Calculated properties

[DFT-PBEsol] FeCoPt (space group I4mm, No. 107): net magnetic moment μ = 1.56 μ_B/atom
[PBE+U] EuRhAl4 (space group Pmma): maximum atom-resolved spin moment = 6.710 μB
[MACE-MPA-0 (machine-learned potential)] metallic silver (Ag), -1.5% [110] uniaxial strain: strain energy E_s = 1.041 meV per atom, tension-positive uniaxial stress = -1.292 GPa
[DFT (LDA)] ZrGeTe (space group P4/nmm, No. 129), -2.4% [001] uniaxial strain: lowest zone-center optical phonon frequency (negative if imaginary) = 90.79 cm-1
[WC] Mn3PtZn4 (space group Cmmm): net magnetic moment μ = 1.17 μ_B/atom
[GFN1-xTB (tight binding)] WTiMo2S8 (space group P-6m2, No. 187) (remark: doubtful: it relaxed to a cell whose proportions differ from the given one's by over 8%): stiffness matrix element C33 = 82.66 GPa, stiffness matrix element C44 = 4.37 GPa, ν_VRH = 0.327
[DFT-PBE] ordered Ta0.5Nb0.5N (space group Pm, No. 6), (001) biaxial strain, ε = +1%: average volume per atom = 11.1 Å3/atom
[MACE-MPA-0+D3(BJ) (machine-learned potential)] BaGeCO (space group P3m1, No. 156) (remark: without LO-TO splitting): highest optical phonon frequency at Γ = 450 cm-1
[DFT-PBE] RuNiAl2 (space group P4/mmm, No. 123), applied [100]–[001] shear of +1.5%: lowest zone-center optical phonon frequency (negative if imaginary) = 157.9 cm-1
[DFT (r2SCAN)] marcasite-type ruthenium diantimonide, (100) biaxial strain, ε = +1.5%: lowest zone-center optical phonon frequency (negative if imaginary) = 93.85 cm-1
[DFT-PBEsol] RhCoAl4 (space group P4/mmm): E_f = -0.55 eV/atom
[DFT-PBE] Al2NP (space group P3m1, No. 156): E_f = -0.68 eV/atom
[WC] Cu2ScGaO4 (space group P-3m1): average volume per atom = 11.7 Å3/atom
[rev-vdW-DF2] TiMo2TaTe8 (space group Pmm2, No. 25): calculated bandgap = 0.00 eV
[DFT (LDA)] HfZrSe4, sheet, +1% uniaxial strain along a shortest lattice vector: IP = 5.61 eV
[DFT-PBE] Ru2Co2Cu3Al7 (space group P4mm, No. 99), (001) biaxial strain, ε = +2.4%: average volume per atom = 13.2 Å3/atom
[MACE-MPA-0+D3(BJ) (machine-learned potential)] WMoSe2Te2 (space group P-6m2), +1.2% biaxial strain in the (0001) plane: strain energy E_s = 3.467 meV per atom, mean in-plane stress σ_∥ (positive = tensile) = 2.057 GPa
[MACE-MPA-0 (machine-learned potential)] AgCu3OS (space group R3m, No. 160) (remark: doubtful: it relaxed to a cell whose proportions differ from the given one's by over 8%): stiffness matrix element C44 = 4.21 GPa, ν_VRH = 0.462, polycrystalline longitudinal sound velocity = 3.026 km s⁻¹, transverse sound velocity v_t of the polycrystalline aggregate = 0.804 km s⁻¹, Θ_D (elastic) = 104.9 K
[DFT-PBEsol] RuSi2 (space group Fm-3m), on the lattice of CoSi2: lowest zone-center optical phonon frequency (negative if imaginary) = 392.2 cm-1
[DFT-PBEsol] cubic perovskite AgMgF3 (space group Pm-3m), on the lattice of NaMgF3: calculated bandgap = 1.89 eV
[revPBE] Mn2FeTe3 (space group R-3c, No. 167): net magnetic moment μ = 1.40 μ_B/atom
[DFT (r2SCAN)] KAuFeF5 (space group Imma): net magnetic moment μ = 0.00 μ_B/atom
[PBE+D3(BJ)] lithium metaarsenate (LiAsO3) (space group R3m, No. 160): conduction-band effective mass = 0.42 mₑ
[rigid-ion Morse (force field)] tetragonal SrTiO3 (space group I4/mcm) (remark: doubtful): average volume per atom = 12.1 Å3/atom [expt.: volume 11.84 Å³/atom (diffraction)]
[DFT-PBE] TiPtSi2 (space group Pmma, No. 51): average volume per atom = 15.0 Å3/atom
[DFT-PBEsol] Tl3AsS3 (space group R3m): average volume per atom = 25.7 Å3/atom [expt.: volume 26.41 Å³/atom (diffraction)]
[DFT-PBEsol] LaMnAsO (space group P4/nmm, No. 129), under an applied pressure of 4 GPa: lattice parameter along the a axis = 3.982 Å, unit-cell parameter c = 8.612 Å, density = 6.925 g/cm3, average nearest-neighbour interatomic distance = 2.382 Å [expt.: LaMnAsO (ZrCuSiAs type tetragonal, P4/nmm) at ambient pressure: a = 4.12, c = 9.046 Å (300 K, powder x-ray diffraction)]
[DFT-PBE] LiHFePO5 (space group P-1), spins alternating (001) planes: maximum atom-resolved spin moment = 3.992 μB, E − E_FM (reference started ferromagnetic) = -132.4 meV per Fe atom
[PBEsol0] Li2FeO3 (space group Cmc21, No. 36), (100) biaxial strain, ε = -2% (remark: doubtful: the cells may differ in a second way, such as a distortion that only some of them made, so their differences needn't come from the stated change): calculated E_g (direct) = 2.659 eV, maximum atom-resolved spin moment = 3.298 μB
[PET-MAD-S 1.6+D3(BJ) (machine-learned potential)] ferroelectric lithium metaniobate, -1% [11-20] uniaxial strain: average volume per atom = 10.3 Å3/atom [expt.: unstrained LiNbO3 (R3c): volume 10.62 Å³/atom (300 K, diffraction)]
[PET-OMAD-S (machine-learned potential)] Al3As2Sb (space group Imm2) (remark: without LO-TO splitting): highest optical phonon frequency at Γ = 346 cm-1
[DFT-PBEsol] tin(IV) oxide (SnO2) (space group C2, No. 5), (001) biaxial strain, ε = -2%: lattice parameter along the a axis = 8.523 Å, b-axis lattice constant = 13.85 Å, unit-cell parameter c = 5.830 Å, density = 3.160 g/cm3, average nearest-neighbour interatomic distance = 1.948 Å, shortest O nearest-neighbour distance = 1.939 Å [expt.: unstrained SnO2 (P42/mnm): density 6.99 g/cm³]